Relaxed structures from a DFT study of interstitial Ni in HfO2 (P21/c)

They can include metastable forms and reference structures, such as a clean host or a free molecule. Learned potentials proposed many of the starting structures, and made any amorphous part.

A periodic cell (Hf24NiO48, charge +3, atomic moments summing to 1 μB), relaxed in r2SCAN:
73
Lattice="5.9776 -5.1817 -5.2301 5.9776 5.1817 -5.2301 3.3847 0 10.4407" pbc="T T T"
O 8.446 0.896 -7.014
Hf 10.113 -0.228 -6.712
O 8.981 -1.764 -6.026
O 10.836 1.253 -5.325
O 6.223 -1.26 -5.149
O 11.321 -1.266 -5.116
O 6.195 3.943 -5.097
O 8.049 -3.591 -4.444
O 8.078 1.758 -4.448
Hf 9.822 -2.366 -4.139
Hf 9.848 2.708 -4.148
Hf 6.946 0.222 -3.762
Hf 12.013 0.189 -3.701
Hf 6.588 -4.968 -3.571
O 8.613 -0.902 -3.459
O 5.343 1.326 -2.771
O 5.19 -3.809 -2.668
O 10.426 1.304 -2.735
O 5.891 -1.379 -2.575
O 10.914 -1.353 -2.51
O 5.739 3.849 -2.472
O 7.573 -4.35 -1.838
O 7.607 0.837 -1.835
O 12.734 0.868 -1.817
Hf 4.493 -0.22 -1.672
O 2.529 0.797 -1.62
Hf 9.337 -0.231 -1.529
Hf 14.426 -0.221 -1.539
Hf 6.474 -2.821 -1.062
Hf 6.481 2.378 -1.096
O 8.184 3.461 -0.887
O 8.181 -1.751 -0.821
O 3.032 -1.598 -0.8
O 4.887 1.232 -0.147
O 9.972 1.254 -0.138
Ni 2.551 -0.004 -0.007
O 5.385 -1.278 0.057
O 10.472 -1.26 0.105
O 7.195 -3.478 0.8
O 7.178 1.737 0.784
O 12.262 1.745 0.789
Hf 8.905 -2.373 1.077
Hf 8.903 2.795 1.058
Hf 6.017 0.214 1.506
Hf 11.106 0.224 1.497
O 2.574 -0.804 1.607
O 7.709 -0.874 1.785
O 12.837 -0.844 1.802
O 7.752 4.31 1.795
O 9.623 -3.845 2.517
O 4.409 1.323 2.476
O 9.53 1.347 2.477
O 4.842 -1.343 2.681
O 10.017 -1.311 2.702
O 10.056 3.852 2.722
O 6.714 0.865 3.402
Hf 3.367 -0.166 3.7
Hf 8.43 -0.196 3.668
Hf 5.56 -2.816 4.121
Hf 10.596 -2.715 4.115
Hf 5.563 2.38 4.14
Hf 10.622 2.359 4.106
O 7.271 -1.711 4.397
O 7.288 3.438 4.414
O 9.081 -3.911 5.141
O 3.992 1.236 5.105
O 9.122 1.259 5.083
O 4.496 -1.243 5.323
O 6.282 1.714 6.085
Hf 7.992 -2.368 6.259
Hf 7.985 2.796 6.294
Hf 5.121 0.16 6.727
O 6.893 -0.839 7.035

A periodic cell (Hf24NiO48, charge +4), relaxed in DD-RSH-CAM with forces of up to 0.19 eV/Å left:
73
Lattice="5.9776 -5.1817 -5.2301 5.9776 5.1817 -5.2301 3.3847 0 10.4407" pbc="T T T"
Hf 10.325 -0.114 -7.052
O 8.564 0.951 -7.149
Hf 7.346 2.387 -6.356
O 8.779 -1.207 -6.031
O 10.726 1.296 -5.448
O 6.196 -1.27 -5.093
O 6.272 3.901 -5.093
O 10.936 -1.092 -5.001
O 8.131 -3.433 -4.509
Ni 9.535 0.193 -4.534
O 8.23 1.496 -4.471
Hf 9.855 -2.612 -3.962
Hf 6.756 0.168 -3.669
Hf 12.162 0.193 -3.63
O 8.601 -0.911 -3.458
O 10.374 1.167 -2.922
O 5.41 -3.828 -2.786
O 5.324 1.318 -2.712
O 5.791 -1.313 -2.485
O 5.842 3.825 -2.493
O 10.886 -1.421 -2.44
O 7.693 -4.246 -1.878
O 7.675 0.871 -1.874
O 12.75 0.877 -1.83
O 2.555 0.995 -1.829
Hf 4.193 -0.186 -1.506
Hf 9.402 -0.231 -1.467
Hf 6.511 -2.772 -1.111
Hf 6.539 2.296 -1.122
O 8.173 -1.701 -0.819
O 3.007 -1.637 -0.704
O 8.092 3.529 -0.72
O 10.033 1.261 -0.162
O 4.888 1.346 -0.095
O 10.466 -1.273 0.135
O 5.377 -1.227 0.117
O 7.181 -3.492 0.739
O 7.227 1.671 0.751
O 12.341 1.693 0.769
Hf 8.943 -2.411 1.081
Hf 3.858 -2.254 1.106
Hf 8.941 2.779 1.095
Hf 0.989 0.222 1.487
Hf 6.127 0.173 1.55
Hf 11.125 0.209 1.487
O 7.762 -0.941 1.846
O 12.854 -0.906 1.75
O 2.62 -0.908 1.874
O 7.748 4.222 1.889
O 9.557 -3.868 2.504
O 9.594 1.314 2.483
O 4.524 1.213 2.56
O 4.93 -1.402 2.744
O 10.069 -1.338 2.728
O 10.064 3.844 2.738
O 6.839 0.885 3.384
Hf 8.515 -0.208 3.701
Hf 8.52 4.928 3.744
Hf 3.366 -0.24 3.758
Hf 10.615 -2.822 4.102
Hf 5.651 -2.774 4.177
Hf 5.644 2.336 4.183
O 7.33 3.454 4.449
O 7.3 -1.679 4.463
O 9.175 -3.934 5.095
O 4.041 1.243 5.136
O 9.225 1.266 5.129
O 4.494 -1.279 5.354
O 6.387 1.657 6.005
Hf 8.021 -2.356 6.312
Hf 8.074 2.772 6.28
Hf 5.165 0.213 6.76
O 6.849 -0.903 7.11

A periodic cell (Hf24NiO48, charge +2), relaxed in HSE06 with forces of up to 0.10 eV/Å left:
73
Lattice="5.9776 -5.1817 -5.2301 5.9776 5.1817 -5.2301 3.3847 0 10.4407" pbc="T T T"
O 8.446 0.889 -7.018
Hf 10.125 -0.222 -6.719
Hf 7.238 -2.756 -6.33
Hf 7.249 2.368 -6.324
O 8.99 -1.757 -6.031
O 10.83 1.259 -5.324
O 6.229 -1.265 -5.15
O 11.323 -1.263 -5.121
O 6.175 3.929 -5.098
O 8.059 -3.58 -4.452
O 8.069 1.75 -4.443
Hf 9.81 -2.374 -4.15
Hf 9.821 2.749 -4.143
Hf 6.933 0.215 -3.755
Hf 11.997 0.195 -3.702
Hf 6.634 -4.983 -3.584
O 8.613 -0.896 -3.455
O 5.343 1.33 -2.767
O 5.21 -3.814 -2.674
O 10.418 1.319 -2.731
O 5.872 -1.374 -2.569
O 10.907 -1.351 -2.513
O 5.738 3.845 -2.476
O 7.571 -4.346 -1.821
O 7.606 0.837 -1.833
O 12.718 0.859 -1.813
Hf 4.447 -0.205 -1.659
O 2.525 0.798 -1.68
Hf 9.336 -0.227 -1.533
Hf 14.42 -0.221 -1.536
Hf 6.46 -2.814 -1.065
Hf 6.478 2.379 -1.093
O 8.187 3.453 -0.875
O 8.18 -1.752 -0.824
O 3.022 -1.609 -0.791
O 4.906 1.247 -0.145
O 9.974 1.252 -0.131
Ni 2.551 -0.004 -0.007
O 5.382 -1.271 0.061
O 10.469 -1.259 0.098
O 7.18 -3.464 0.807
O 7.185 1.74 0.788
O 12.264 1.746 0.791
Hf 8.905 -2.381 1.074
Hf 8.906 2.804 1.063
Hf 6.023 0.214 1.503
Hf 11.108 0.22 1.5
O 2.578 -0.805 1.667
O 7.725 -0.866 1.78
O 12.837 -0.843 1.8
O 7.742 4.315 1.793
O 9.591 -3.851 2.514
O 4.421 1.324 2.476
O 9.537 1.344 2.481
O 4.875 -1.338 2.684
O 10.026 -1.325 2.698
O 10.045 3.851 2.721
O 6.724 0.86 3.405
Hf 3.362 -0.18 3.686
Hf 8.446 -0.202 3.669
Hf 5.561 -2.808 4.124
Hf 5.56 2.371 4.134
O 7.286 -1.724 4.39
O 7.281 3.435 4.41
O 9.083 -3.917 5.136
O 3.995 1.241 5.103
O 9.12 1.256 5.089
O 4.493 -1.248 5.324
O 6.279 1.722 6.072
Hf 8.006 -2.374 6.263
Hf 7.988 2.796 6.291
Hf 5.127 0.173 6.742
O 6.895 -0.842 7.018

A periodic cell (Hf24NiO48, charge +2, net moment 2 μB), relaxed in DD-RSH-CAM with forces of up to 0.13 eV/Å left:
73
Lattice="5.9776 -5.1817 -5.2301 5.9776 5.1817 -5.2301 3.3847 0 10.4407" pbc="T T T"
O 8.45 0.871 -7.042
Hf 10.122 -0.228 -6.708
Hf 7.286 2.364 -6.353
Hf 7.243 -2.744 -6.333
O 8.976 -1.737 -6.002
O 10.846 1.242 -5.314
O 6.213 -1.249 -5.16
O 11.298 -1.286 -5.104
O 6.27 3.979 -5.103
O 8.083 1.73 -4.472
O 8.006 -3.518 -4.417
Hf 9.773 -2.371 -4.12
Hf 9.815 2.738 -4.14
Hf 6.937 0.221 -3.765
Hf 11.999 0.187 -3.696
Hf 6.644 -4.959 -3.528
O 8.609 -0.878 -3.431
O 5.348 1.326 -2.778
O 5.211 -3.815 -2.661
O 10.429 1.313 -2.729
O 5.87 -1.373 -2.581
O 10.892 -1.349 -2.498
O 5.733 3.849 -2.466
O 7.576 -4.331 -1.798
O 2.536 0.841 -1.768
O 7.6 0.856 -1.84
O 12.73 0.866 -1.827
Hf 4.437 -0.229 -1.715
Hf 9.326 -0.219 -1.525
Hf 14.435 -0.208 -1.546
Hf 6.455 2.371 -1.081
Hf 6.453 -2.806 -1.045
O 3.076 -1.671 -0.827
O 8.163 -1.732 -0.804
O 8.152 3.458 -0.837
O 4.812 1.197 -0.14
O 9.981 1.255 -0.135
Ni 2.55 -0.004 -0.007
O 5.368 -1.277 0.066
O 10.463 -1.262 0.102
O 7.184 -3.474 0.805
O 7.155 1.719 0.771
O 12.28 1.726 0.771
Hf 8.898 -2.379 1.075
Hf 8.894 2.797 1.06
Hf 6.008 0.201 1.513
Hf 11.117 0.212 1.492
O 7.713 -0.873 1.795
O 12.844 -0.862 1.807
O 2.567 -0.849 1.755
O 7.734 4.297 1.812
O 9.59 -3.842 2.505
O 4.424 1.318 2.482
O 9.551 1.342 2.465
O 4.876 -1.347 2.693
O 10.015 -1.32 2.696
O 10.043 3.857 2.715
O 6.732 0.878 3.386
Hf 3.354 -0.201 3.693
Hf 8.445 -0.193 3.664
Hf 5.568 -2.81 4.123
Hf 5.573 2.378 4.137
O 7.282 -1.715 4.392
O 7.312 3.456 4.426
O 9.097 -3.912 5.132
O 4.011 1.248 5.102
O 9.145 1.279 5.072
O 4.477 -1.254 5.325
O 6.313 1.718 6.035
Hf 8.013 -2.382 6.243
Hf 8.011 2.804 6.278
Hf 5.134 0.195 6.735
O 6.89 -0.857 6.995

A periodic cell (Hf24NiO48), relaxed in DD-RSH-CAM with forces of up to 0.22 eV/Å left:
73
Lattice="5.9776 -5.1817 -5.2301 5.9776 5.1817 -5.2301 3.3847 0 10.4407" pbc="T T T"
O 8.444 0.825 -7.056
Hf 10.172 -0.208 -6.754
Hf 7.301 -2.805 -6.33
Hf 7.309 2.361 -6.332
O 9.013 -1.715 -6.015
O 10.878 1.244 -5.361
O 6.212 -1.254 -5.15
O 11.326 -1.245 -5.115
O 6.19 3.918 -5.118
O 8.052 1.728 -4.467
O 8.004 -3.418 -4.388
Hf 9.775 -2.267 -4.123
Hf 6.765 -4.982 -3.678
Hf 6.871 0.237 -3.738
Hf 12.004 0.241 -3.721
O 8.598 -0.814 -3.436
O 10.449 1.364 -2.755
O 5.269 -3.852 -2.736
O 5.317 1.33 -2.749
O 5.804 -1.35 -2.573
O 10.895 -1.293 -2.511
O 5.744 3.85 -2.495
O 7.611 -4.341 -1.843
O 2.507 0.868 -1.827
O 7.611 0.885 -1.842
O 12.748 0.894 -1.848
Hf 4.236 -0.258 -1.577
Hf 14.44 -0.222 -1.551
Hf 9.33 -0.187 -1.541
Hf 6.468 -2.804 -1.128
Hf 6.435 2.371 -1.092
O 3.108 -1.85 -0.926
O 8.209 -1.741 -0.852
O 8.133 3.463 -0.791
O 4.85 1.284 -0.138
O 9.984 1.257 -0.138
O 5.537 -1.334 0.024
O 10.471 -1.261 0.095
O 7.227 -3.494 0.75
Ni 3.414 0.307 0.786
O 7.168 1.696 0.766
O 12.295 1.706 0.768
Hf 3.83 -2.34 1
Hf 8.908 -2.385 1.056
Hf 8.877 2.786 1.083
Hf 5.989 0.171 1.512
Hf 11.125 0.201 1.498
O 7.72 -0.907 1.802
O 12.833 -0.884 1.792
O 7.714 4.289 1.814
O 2.469 -0.968 1.855
O 9.562 -3.854 2.478
O 9.552 1.32 2.469
O 4.432 1.387 2.504
O 4.897 -1.319 2.744
O 10.032 -1.349 2.701
O 10.023 3.842 2.717
O 6.751 0.871 3.378
Hf 3.334 -0.232 3.727
Hf 8.462 -0.219 3.668
Hf 5.571 -2.807 4.121
Hf 5.572 2.374 4.119
O 7.28 -1.712 4.408
O 7.279 3.463 4.409
O 9.123 -3.928 5.089
O 4.019 1.232 5.1
O 9.115 1.254 5.084
O 4.455 -1.274 5.343
O 6.308 1.707 5.996
Hf 8.031 -2.372 6.268
Hf 8.013 2.788 6.285
Hf 5.137 0.203 6.742
O 6.853 -0.879 6.995
